NiSe in R-3m, two-dimensional crystal, 1L nanosheet; DFT (LDA); formation energy per atom -0.2 eV atom⁻¹
Zn3Al3As2PS3 in Cm; DFT-PBEsol; formation energy per atom -0.6 eV atom⁻¹
La4Ni5PtMn2Si8 in I-42m; SevenNet-l3i5 (machine-learned potential); formation energy per atom -0.8 eV atom⁻¹
RaIrPtO6 in P312; DFT-PBEsol (remark: doubtful); formation energy per atom -1.2 eV atom⁻¹
Ag2SeO4 in Fddd; BLYP+D3(BJ) (remark: doubtful: it includes the strain energy of another functional's geometry); formation energy per atom -0.2 eV atom⁻¹; vs observed: formation enthalpy = -420.5 kJ/mol (compiled standard enthalpy of formation)
SrRu2O6 in P-31m; r2SCAN+D3(BJ) (remark: doubtful: a missing or small moment may come from starting with too little spin, or none); formation energy per atom -1.6 eV atom⁻¹
Hf2Zr3Se4Te6 in Cm, two-dimensional crystal, 1L nanosheet; rev-vdW-DF2 (remark: doubtful: it includes the strain energy of another functional's geometry); formation energy per atom -1.0 eV atom⁻¹
Sr2In2Al in C2/m; r2SCAN+rVV10; formation energy per atom -0.5 eV atom⁻¹
Ca3Cu2O5 in Immm; DFT-PBEsol; formation energy per atom -2.1 eV atom⁻¹
Ag3Hg2In3Te8 in P-4; r2SCAN+D4; formation energy per atom -0.3 eV atom⁻¹
Y2Ag2Ga3 in C2/m; DFT-PBEsol; formation energy per atom -0.5 eV atom⁻¹
IrPt3Sb8 in R-3; MS-B86bl (remark: doubtful: it includes the strain energy of another functional's geometry); formation energy per atom -0.5 eV atom⁻¹
V6CoRh in Pm-3; DFT-HSE06; formation energy per atom -0.2 eV atom⁻¹
Mn2CuCoSe4 in P-42m; r2SCAN-L (remark: doubtful: it includes the strain energy of another functional's geometry); formation energy per atom -0.4 eV atom⁻¹
Sr2Cu2Zn in Immm; PET-OMat-S (machine-learned potential); formation energy per atom -0.1 eV atom⁻¹
KMo2O2Cl7 in C2/c; TM (remark: doubtful: it includes the strain energy of another functional's geometry); formation energy per atom -1.4 eV atom⁻¹
MnIr3 in P63/mmc; vdW-DF2 (remark: not the ground state); formation energy per atom -0.1 eV atom⁻¹
Ta5Mo in C2/m; PET-OMat-S (machine-learned potential); formation energy per atom -0.1 eV atom⁻¹
Sn3S4Se2 in C2/m; SevenNet-l3i5+D3(BJ) (machine-learned potential); formation energy per atom -0.5 eV atom⁻¹
NaBeSb in P63/mmc; SevenNet-l3i5+D3(BJ) (machine-learned potential); formation energy per atom -0.1 eV atom⁻¹
Sn4GeSe5 in I4; DFT-HSE06 (remark: doubtful: it includes the strain energy of another functional's geometry); formation energy per atom -0.3 eV atom⁻¹
Ta5S8 in C2/m, two-dimensional crystal, 1L nanosheet; PET-MAD-S 1.6 (machine-learned potential) (remark: doubtful: it includes the strain energy of another functional's geometry); formation energy per atom -1.2 eV atom⁻¹
Ba2MgAu in R3m; DFT-r2SCAN; formation energy per atom -0.4 eV atom⁻¹
TiCu2F8 in P-3m1; DFT-PBEsol (remark: doubtful); formation energy per atom -2.2 eV atom⁻¹
Bi2S2Se in Immm; rev-vdW-DF2 (remark: doubtful: it includes the strain energy of another functional's geometry); formation energy per atom -0.4 eV atom⁻¹
V2WMo2 in R-3m; MS-B86bl (remark: doubtful: it includes the strain energy of another functional's geometry); formation energy per atom -0.1 eV atom⁻¹
ZrV2SnSe8 in C2; vdW-DF-cx (remark: doubtful: it includes the strain energy of another functional's geometry); formation energy per atom -0.7 eV atom⁻¹
La3In2Ga in P-3m1; DFT-HSE06 (remark: doubtful: it includes the strain energy of another functional's geometry); formation energy per atom -0.6 eV atom⁻¹
CsRbO2Cl in Cm; DFT-PBEsol; formation energy per atom -1.3 eV atom⁻¹
Pb2Ca2SbBiS in I4mm; rSCAN; formation energy per atom -0.8 eV atom⁻¹
CdHg2Zn2Te5 in R3m; DFT-PBEsol; formation energy per atom -0.3 eV atom⁻¹
SmCo2B2 in I4/mmm; DFT-PBEsol; formation energy per atom -0.5 eV atom⁻¹